DFT results

compound & symmetry & system & method & remark & volume per atom [A^3/atom] & observed \\
\hline
C2H6N4Se2 & P21/c & under 3 GPa pressure & HSE06+D3 & - & 10.0 & - \\
Pd8CuAuIn6 & I4/mmm & uniaxial strain ∥ [100]: -0.5% & PBEsol & - & 16.4 & - \\
Cd3Mg2S4Se & Imm2 & - & r2SCAN & - & 19.9 & - \\
IrPt5 & C2/m & - & r2SCAN & - & 15.1 & - \\
C6H3I3 & P212121 & at 4.5 GPa & PET-MAD-S 1.6+D3(BJ) (machine-learned potential) & - & 14.8 & C6H3I3 (P212121) at ambient pressure: volume 18.62 Å³/atom (161 K, diffraction) \\
Mn2Ru5RhGa4 & Cm & +2% biaxial strain in the (010) plane & r2SCAN & not the ground state & 13.7 & - \\
SnH3Cl & Cmc21 & at 1 GPa & MACE-MPA-0+D3(BJ) (machine-learned potential) & doubtful: it relaxed to a cell whose proportions differ from the given one's by over 8% & 16.4 & - \\
CuAu-ordered GaP0.5As0.5 & - & -2% (001) biaxial strain & PBEsol & - & 20.8 & - \\
ordered Hf0.25Ti0.75Se2 & C2/m & - & PBEsol & - & 21.5 & - \\
Cu4Sn2Te5S & Cm & - & r2SCAN & - & 26.4 & - \\
B7N3P3As & Imm2 & under 4 GPa pressure & r2SCAN & - & 9.1 & - \\
CuSbS & Pmn21 & - & MACE-MPA-0 (machine-learned potential) & - & 19.7 & - \\
Ti2Ir & Fd-3m & - & r2SCAN & - & 16.4 & - \\
InGeO3 & P-31m & - & HSE06 & - & 14.6 & - \\
LAO (LaAlO3) & Imma & - & r2SCAN & - & 10.9 & LaAlO3 (Pm-3m): volume 11.08 Å³/atom (diffraction) \\
NbRuCo4 & F-43m & - & rMS-RPBEl & - & 12.2 & - \\
Ba6SSe3Te2 & C2/m & -2.4% biaxial strain in the (100) plane & PBEsol & - & 35.4 & - \\
MgCuMo2O8 & P2 & - & PBEsol & - & 10.7 & - \\
LiBa4Bi3O12 & Im-3m & - & PBEsol & - & 15.3 & - \\
lead(II) sulfide (PbS) & Cmcm & - & rVV10 & - & 27.0 & PbS (Fm-3m): volume 25.86 Å³/atom (120 K, diffraction) \\
TiNi6Zn & P-6m2 & - & PBEsol & - & 11.1 & - \\
CaCoSn2 & P4/nmm & under 6 GPa pressure & r2SCAN & - & 20.8 & - \\
Ga2Al3O8 & C2/m & uniaxial strain ∥ [100]: -1.5% & PBEsol & - & 9.7 & - \\
Hf4ZrS6Se4 & P3m1 & under 0.5 GPa pressure & r2SCAN+D3(BJ) & - & 23.1 & - \\
Hf2NbSe2Te4 & P3m1 & +1.5% biaxial strain in the (0001) plane & rev-vdW-DF2 & - & 27.4 & - \\
CoNi2Cu3Al6 & Pm & +1.5% biaxial strain in the (001) plane & PBEsol & - & 12.4 & - \\
In7P2AsSb4 & R3m & - & PBEsol & - & 31.0 & - \\
Ba2PdNiSb2 & P-6m2 & - & r2SCAN & - & 29.3 & - \\
TaCu5 & P-62m & +3% uniaxial strain along [0001] & PBEsol & - & 12.7 & - \\
K9NTe3 & Pm-3m & - & r2SCAN & - & 36.9 & - \\
Ag3P11 & Cm & - & PBEsol & - & 19.8 & volume 20.31 Å³/atom (diffraction) \\
Ga3AlN2As2 & Pm & -2% (001) biaxial strain & r2SCAN & - & 15.8 & - \\